Computed values

Task: estimate the TPSS result for RbMgBi [P4/nmm, #129] (-0.75% equibiaxial strain in (110)).
Answer: cell volume per atom 36.6 Å^3/atom

Task: estimate the SOGGA result for W<sub>4</sub>SeS<sub>3</sub>Te<sub>4</sub> [Cm, #8] (remark: doubtful: it includes the strain energy of another functional's geometry).
Answer: E<sub>mix</sub> (ref. WSeTe and WSTe, both Pm) 2.039 meV per atom

Task: estimate the vdW-DF3-opt1 result for IrPdO<sub>2</sub> [R-3m, #166].
Answer: near-Fermi-level density of states (DOS, window half-width ≈ 0.2 eV) 0.280 states/eV per atom and mean carrier speed at the Fermi energy 3.298 10⁵ m/s

Task: estimate the r²SCAN result for Mo2Al3 [C2/m].
Answer: cell volume per atom 15.1 Å^3/atom

Task: estimate the MS-B86bl result for CsNaTe [P-6m2, #187].
Answer: theoretical lowest direct bandgap 2.261 eV

Q: What does PBEsol on HSE06 bands with spin–orbit coupling give for GeC [P-6m2, #187]?
A: The directionally averaged electron mobility at 300 K is 794.9 cm²/(V s), the basal-plane component of the electron mobility tensor at 300 K is 764.8 cm²/(V s), the μ<sub>e</sub> along c at 300 K is 855.2 cm²/(V s), the average electron mobility in the strained plane at 300 K is 764.8 cm²/(V s), the electron drift mobility at 300 K, perpendicular to the strain plane is 855.2 cm²/(V s) and the μ<sub>p</sub> at 300 K (isotropic average) is 224.1 cm²/(V s).

Task: estimate the LDA result for SrAl [P6<sub>3</sub>/mmc, #194].
Answer: theoretical energy gap 0.00 eV

Q: What does BEEF-vdW give for VNbC<sub>2</sub> [I4<sub>1</sub>/amd, #141]?
A: The formation energy from the elements is -0.47 eV atom⁻¹.

Q: What does PET-OMAD-S (machine-learned potential) give for AlB<sub>3</sub>N<sub>4</sub> [P-4m2, #115]?
A: The isotropic average of the lattice thermal conductivity tensor at 300 K is 189.4 W/mK, the κ<sub>L</sub> perpendicular to c at 300 K is 222.9 W/mK, the phonon thermal conductivity along the c-axis at 300 K is 122.5 W/mK and the κ<sub>l</sub>,avg (300 K, no isotope scattering) is 209.3 W/mK.

Task: estimate the r²SCAN result for V<sub>3</sub>Pd<sub>2</sub> [I4/mmm, #139] (cell parameters taken from V<sub>3</sub>Au<sub>2</sub>).
Answer: theoretical energy gap 0.00 eV

Q: What does r²SCAN give for CsAcSeTe [R3m, #160]?
A: The mass density is 5.510 g/cm³, the mean NN distance is 3.357 Å, the a-axis length is 4.759 Å, the c-axis lattice parameter is 26.11 Å and the average of the 6 shortest interatomic distances from the Cs site is 3.793 Å.

Task: estimate the MACE-MPA-0 (machine-learned potential) result for ScPtCuZn [F-43m, #216].
Answer: modulus of rigidity (Hill average) 17.41 GPa, E<sub>VRH</sub> 49.68 GPa, elastic tensor component C<sub>11</sub> 167.4 GPa, elastic tensor component C<sub>12</sub> 59.78 GPa, elastic tensor component C<sub>13</sub> 112.7 GPa and elastic tensor component C<sub>33</sub> 114.8 GPa

Task: estimate the mBEEF result for Pb<sub>2</sub>SnSSe<sub>2</sub> [Imm2, #44].
Answer: cell volume per atom 28.3 Å^3/atom

Task: estimate the r²SCAN result for AlTe [C2/m, #12].
Answer: theoretical energy gap 0.00 eV

Q: What does WC give for Y<sub>2</sub>SSeH<sub>2</sub> [P-3m1, #164]?
A: The CBM effective mass is 0.29 m₀.

Experimentally, Zn2TiO4 (alloy, Fd-3m) has a highest zone-centre phonon of 721 cm⁻¹ (295 K, polarized Raman).
Q: What does HISS give for Zn<sub>2</sub>TiO<sub>4</sub> [Imma, #74] (remark: without LO-TO splitting)?
A: The top zone-centre optical mode is 730 cm⁻¹.